First-principles data

At the PET-MAD-S 1.6 (machine-learned potential) level, the scandium platinum antimonide ScPt5Sb (#123) shows a formation energy of -0.79 eV per atom.
At the SevenNet-0 (machine-learned potential) level, Ga5Al3N4As4 (#160) shows a lowest optical phonon at the zone centre (negative if imaginary) of 28.38 cm⁻¹.
According to r2SCAN, the yttrium iron cobalt germanide Y2FeCoGe4 (#5) (Amm2 order) has a density of states within about 0.4 eV of the Fermi level of 0.693 states/eV per atom.
According to EAM (force field), Ni2CuAl (P2/m) (remark: doubtful: it relaxed to a cell whose proportions differ from the given one's by over 8%) has a volume of 12.3 Å³ per atom.
Measurements on MnC2N2S2 (C2/m) find an ordered moment of 4.02 μB (for Mn, at 1.5 K, by neutron diffraction, on a powder). At the HSE06+D3(BJ) level, MnC2N2S2 (#12) (spins parallel) shows a largest spin moment on one atom of 4.495 μB.
As measured, unstrained Ag3PS4 (Pmn21) has a band gap of 2.43 eV (powder, diffuse reflectance). According to HSE06, Ag3PS4 (Pmn21) (-1.2% uniaxial strain along [010]) has a calculated smallest direct gap of 2.224 eV.
According to PBEsol, the cadmium mercury telluride CdHg4Te5 (#82) has a bulk modulus of 42 GPa.
At the PET-MAD-S 1.6 (machine-learned potential) level, TaRh6Au2 (Immm) (remark: without LO-TO splitting) shows a highest zone-center phonon of 216 cm⁻¹.
At the TPSSh level, CsAg2TlSe2 (P-3m1) shows a volume of 29.2 Å³ per atom.
At the r2SCAN level, YScCu2O2Se2 (#99) (remark: doubtful) shows a hole mass (harmonic mean over directions) of 0.638 m_e.
According to AM05, MgGa6Al intermetallic (#123) (remark: doubtful: it includes the strain energy of another functional's geometry) has a formation energy of -0.04 eV per atom.
According to HSE06, the titanium tin sulfide TiSnS4 (#10) (remark: doubtful) has a calculated band gap of 0.42 eV.